Computed values

Pt3Ni3GeSi5 in Pm, #6, [010], [001] shear strain component = +3.6%
functional: vdW-DF-cx
calculated band gap E_g: 0.00 eV

TaTiRu2 in P4/mmm
functional: r2SCAN
cell parameter a: 4.406 Å
unit-cell edge length c: 3.118 Å
ρ: 11.82 g cm⁻³
mean nearest-neighbor separation: 2.699 Å
smallest first-neighbour distance of ruthenium: 2.699 Å
longest center-to-vertex distance in the Ru coordination polyhedron: 2.699 Å

HfNI, sheet, +2% biaxial strain in its plane
functional: PET-OMat-S+D3(BJ) (machine-learned potential)
remark: without LO-TO splitting
highest optical phonon frequency at Γ: 667 cm^-1

CdSbSnBr in Pmmn
functional: PBEsol
formation enthalpy: -0.26 eV per atom

GeSi5N8 in I-4, #82, biaxially strained by +3% in the (001) plane
functional: GFN1-xTB (tight binding)
remark: doubtful
electron effective mass m*: 1.07 m₀

lead bromide (PbBr2) in P4_2/mnm, #136, biaxially strained by -0.5% in the (001) plane
functional: HSE06@PBE
calculated E_g (direct): 3.324 eV
experiment: unstrained PbBr2 (Pnma): band gap 4.1 eV (8 K, two-photon excitation spectroscopy)

intermetallic CaZrAg2Pb2 in P-62m, #189
functional: PET-MAD-S 1.6 (machine-learned potential)
formation enthalpy: -0.27 eV per atom

In3Ga2AlP6 in Cm
functional: PET-OMAD-S (machine-learned potential)
volume: 22.7 A^3/atom

NbPF in P-6m2, #187
functional: optB88-vdW
volume: 16.0 A^3/atom

barium strontium chromium oxide (Ba3SrCr4O12) in Pmmm, #47
functional: r2SCAN
highest spin moment of any atom: 2.310 μB

scandium aluminum nitride (Sc3Al5N8) in Cm, #8
functional: PET-OMat-S (machine-learned potential)
formation enthalpy: -1.48 eV per atom

gallium vanadium germanide (GaVGe2) in R3m, #160
functional: r²SCAN+rVV10
calculated band gap E_g: 0.00 eV